Calculated properties

compound & space group & system & method & result & expt. \\
\hline
NaYSe2 (sodium yttrium selenide) & R-3m, No. 166 & - & r2SCAN+rVV10 & energy above hull (E_hull) 0.0 meV per atom; E_coh per atom 4.71 eV atom⁻¹; ρ 4.45 g/cm^3 & - \\
AgLaSeTe & P2_1/c, No. 14 & - & r2SCAN+rVV10 and r2SCAN & average longitudinal optical (LO) phonon energy 19 meV & - \\
Rb2Cu2TiS4 (rubidium copper titanium sulfide) & P4_2/mcm, No. 132 & T = 300 K & r2SCAN meta-GGA & lattice thermal conductivity 1.9 W/m-K; κ_L (isotopically pure) 2.0 W/m-K; phonon thermal conductivity for a grain size of 100 nm 1.5 W/m-K; lattice heat diffusivity 1.2 mm²/s; heat capacity at constant volume (C_v) 1.65 MJ/(m³ K); heat-capacity-weighted anharmonic linewidth (% of frequency) 2.5 & - \\
zabuyelite (Li2CO3) & C2/c & - & r2SCAN meta-GGA & mean force-constant self-term for Li 81 N/m; mean force-constant self-term for C 920 N/m; mean force-constant self-term for O 403 N/m & - \\
RhTaO4 (rhodium tantalum oxide) & I4_1md, No. 109 & T = 300 K & r2SCAN meta-GGA & phononic part of the thermal conductivity for heat flow along the crystallographic a axis 15 W/m-K; κ_lat (b axis) 15 W/m-K; c-axis lattice thermal conductivity 16 W/m-K & - \\
Sr2B2O5 & P21/c & holes & HSE06+SOC & thermopower at 600 K for a doping level of 1e+18 cm⁻³ 752 uV/K; thermopower at 600 K for a doping level of 1e+19 cm⁻³ 554 uV/K; thermopower at 600 K for a doping level of 1e+20 cm⁻³ 355 uV/K; thermopower at 600 K for a doping level of 1e+21 cm⁻³ 151 uV/K & - \\
TaAs (tantalum arsenide) & I4_1md, No. 109 & T = 600 K & r2SCAN meta-GGA & median free path ℓ of the phonons that carry heat 68 nm; median group velocity v_g of the heat carriers 2.7 km s⁻¹; median heat-carrier lifetime 24 ps & - \\
Cu(C4H4N2)(SCN) & P21 & - & r2SCAN+rVV10 & cell volume per atom 11 A^3/atom & volume 12.08 Å³/atom (293 K, diffraction) \\